When cubic magnesium gallium nitride Mg₆Ga₂N (Fm3̄m) is calculated with r²SCAN+D3(BJ), the atomic volume is 17.0 Å³/atom. When tetragonal intermetallic Sc₃Pt₂Mg (P4/mmm) is calculated with r²SCAN, the atomic volume is 19.3 Å³/atom. We ran PBEsol on hexagonal La₂O₃ and found that its atomic volume is 16.0 Å³/atom. Measurements on La2O3 (Ia-3) find a volume of 18.62 Å³/atom (diffraction). When Cd3Zn2Se2Te3 (Imm2) is calculated with SevenNet-0 (machine-learned potential), the atomic volume is 30.8 Å³/atom. We ran SevenNet-l3i5+D3(BJ) (machine-learned potential) on trigonal IrSF (P3m1) (at 4 GPa) and found that its atomic volume is 15.2 Å³/atom. We ran SevenNet-l3i5+D3(BJ) (machine-learned potential) on monoclinic In₂AlP₂As (Cm) and found that its atomic volume is 24.6 Å³/atom. When rhombohedral ordered Ga₀.₅Al₀.₅Sb (R3m) is calculated with LAK, the atomic volume is 31.1 Å³/atom. We ran r²SCAN on MgCd2S3 (P-3m1) and found that its atomic volume is 19.4 Å³/atom. When AgPdAl2 (Fm-3m) is calculated with LDA, the atomic volume is 14.5 Å³/atom. We ran SevenNet-l3i5 (machine-learned potential) on monoclinic titanium niobium boride TiNbB₂ (Pm) and found that its atomic volume is 11.1 Å³/atom. We ran LDA on trigonal InB₂N₃ (P3m1) and found that its atomic volume is 8.5 Å³/atom. We ran WC on Mg3ZnGe2O8 (R-3m) and found that its atomic volume is 10.3 Å³/atom.